arsenopyrite-type FeAsSe
functional: DFT (r2SCAN)
volume per atom: 15.7 Å3/atom

FrLuMo2O8 (space group P-3m1, trigonal)
functional: r2SCAN+U
volume per atom: 21.6 Å3/atom

orthorhombic KCdF3 (space group Pnma, orthorhombic)
functional: DFT (r2SCAN)
volume per atom: 16.2 Å3/atom
experiment: volume = 16.13 Å³/atom (diffraction)

ZnFeSi2O6 (space group C2/c, monoclinic)
functional: r2SCAN+U
volume per atom: 11.3 Å3/atom

Sr2TiO(PO4)2 (space group Cc, monoclinic)
functional: DFT (r2SCAN)
volume per atom: 12.2 Å3/atom

Ba6TeSe3S2 (space group C2/m, monoclinic)
functional: r2SCAN+rVV10
volume per atom: 36.1 Å3/atom

LiIn(IO3)4 (space group P-1, triclinic)
functional: r2SCAN+rVV10
volume per atom: 14.8 Å3/atom

ZnC2O4 (space group P21/c, monoclinic)
functional: DFT (r2SCAN)
volume per atom: 10.4 Å3/atom

Gd2Ti4O11 (space group C2/c)
functional: DFT (r2SCAN)
volume per atom: 11.9 Å3/atom

TlSbTe2 (space group R-3m, rhombohedral)
functional: r2SCAN+rVV10
volume per atom: 33.3 Å3/atom
experiment: volume = 32.93 Å³/atom (diffraction)

MnAlBr5 (space group C2/c)
functional: r2SCAN+U+rVV10
volume per atom: 30.9 Å3/atom

HfTi2O6 (space group C2/m, monoclinic)
functional: DFT (r2SCAN)
volume per atom: 11.5 Å3/atom

BaSi2P2 (space group P42mc, tetragonal)
functional: DFT (r2SCAN)
volume per atom: 23.5 Å3/atom

LaPd2As2 (space group I4/mmm)
functional: DFT (r2SCAN)
volume per atom: 19.6 Å3/atom

Y2(CN2)3 (space group R-3c, rhombohedral)
functional: DFT (r2SCAN)
volume per atom: 16.2 Å3/atom

NiCr2Se4 (space group C2/m, monoclinic)
functional: DFT (r2SCAN)
volume per atom: 18.8 Å3/atom

BaCuAs (space group P63/mmc, hexagonal)
functional: r2SCAN+rVV10
volume per atom: 24.7 Å3/atom

LaInOSe2 (space group Aem2)
functional: DFT (r2SCAN)
volume per atom: 23.2 Å3/atom

BaPO3F (space group P21/c, monoclinic)
functional: DFT (r2SCAN)
volume per atom: 15.0 Å3/atom

InGaCl4 (space group Pnma, orthorhombic)
functional: r2SCAN+rVV10
volume per atom: 28.4 Å3/atom

Cd4Te2SeS (space group I-42m, tetragonal)
functional: r2SCAN+rVV10
volume per atom: 30.4 Å3/atom

thenardite (Na2SO4) (space group Fddd)
functional: DFT (r2SCAN)
volume per atom: 12.5 Å3/atom
experiment: volume = 12.67 Å³/atom (diffraction)

YTa7O19 (space group P-6c2, hexagonal)
functional: DFT (r2SCAN)
volume per atom: 12.3 Å3/atom

Bi2WO4(TeO3)2 (space group C2/c, monoclinic)
functional: r2SCAN+rVV10
volume per atom: 14.2 Å3/atom